DFT results

orthorhombic BiCa4NTe (space group Cmcm) by HISS -> computed band gap 1.64 eV
purple plague (AuAl2) (space group Fm-3m) by LAK -> density of states within about 0.4 eV of the Fermi level 0.325 states/eV per atom
rhombohedral Br6INa (space group R-3) by PBEsol+SOC -> shear modulus (Hill average) 5.13 GPa, Young's modulus (Hill average) 13.53 GPa, elastic constant C11 20.87 GPa, elastic constant C12 8.16 GPa, elastic constant C13 8.07 GPa
CdI2-type tin(IV) selenide, +2.25% shear strain between [11-20] and [0001] by DFT-LDA -> lowest optical phonon at the zone centre (negative if imaginary) 125.9 cm⁻¹
trigonal AsTe2Y3 (space group P-3m1), +0.75% biaxial strain in the (0001) plane by HSE -> computed band gap 0.00 eV
trigonal CGe4Si (space group P3m1), at 6 GPa by DFT-LDA -> lowest optical phonon at the zone centre (negative if imaginary) 62.21 cm⁻¹
monoclinic Ag2CS3 (space group P2_1/m) by HSE -> computed band gap 0.82 eV
HfRuN (space group P4/nmm) by HSE (remark: without LO-TO splitting) -> top optical phonon 659 cm⁻¹
CaAl2O4 (space group P21/m) by r²SCAN -> static permittivity 9.8
triclinic AgCdGaSSe2 (space group P1), on the lattice of MgAgGaSe2S by DFT-LDA (remark: doubtful: the gap is so narrow that the bands may be crossed or inverted) -> computed band gap 0.02 eV
MgHgO2 (space group R-3m), +2% uniaxial strain along [1-100] by MACE-MPA-0 (machine-learned potential) -> energy relative to the unstrained cell 1.961 meV/atom, uniaxial stress, positive in tension 2.265 GPa
InAl3P2Sb2 (space group Cm), +2% biaxial strain in the (001) plane, other dimensions held by SevenNet-0 (machine-learned potential) -> lowest optical phonon at the zone centre (negative if imaginary) 60.42 cm⁻¹
tetragonal ordered Ba0.25Sr0.75S (space group P4/mmm), at 2 GPa by HSE -> computed band gap 3.21 eV
cubic barium disilicide, +2.4% biaxial strain in the (001) plane, other dimensions held by GGA-PBEsol (remark: without LO-TO splitting) -> top optical phonon 341 cm⁻¹ [measured: BaSi2 (orthorhombic, Pnma): highest zone-centre phonon = 486 cm⁻¹ (film, Raman microscopy)]
tetragonal BaEu4Na (space group P4/mmm) by GGA-PBEsol -> net moment 5.16 μB per atom
CaZn3O4 (space group P-43m) by GGA-PBEsol -> lowest optical phonon at the zone centre (negative if imaginary) 131.8 cm⁻¹, mean electronic relative permittivity 4.495, mean lattice thermal conductivity at 300 K 16.53 W/(m K), mean lattice thermal conductivity at 300 K with a single isotope of each element 17.30 W/(m K), long-wavelength refractive index (mean over directions) 2.120, birefringence (extraordinary less ordinary index) 0.000
InGa4AlNP5 (space group Cm) by PET-MAD-S 1.6 (machine-learned potential) -> bulk modulus 85 GPa
SrCuSn (space group P4/nmm) by DFT-LDA -> density of states within about 0.2 eV of the Fermi level 0.492 states/eV per atom
hexagonal Br2ILi (space group P6_3/mmc) by GGA-PBEsol (remark: without LO-TO splitting) -> top optical phonon 257 cm⁻¹
TiMo3Si2C6 (space group P3m1) by r2SCAN-L -> density of states within about 0.4 eV of the Fermi level 0.445 states/eV per atom
RbKAu2SeS (space group Amm2), -0.5% biaxial strain in the (001) plane by r²SCAN (remark: without LO-TO splitting) -> top optical phonon 322 cm⁻¹
hexagonal FeCN2 (iron(II) carbodiimide) (space group P-6m2) by r²SCAN -> net moment 0.00 μB per atom
hexagonal titanium diboride by RPA@r2SCAN -> energy of formation -1.05 eV per atom [measured: formation enthalpy = -323.9 kJ/mol]
rhombohedral MgSiO3 (magnesium metasilicate) (space group R32), at 4 GPa by PET-OMAD-S (machine-learned potential) -> volume 8.6 Å³ per atom [measured: MgSiO3 (Pbca) at ambient pressure: volume = 10.40 Å³/atom (diffraction)]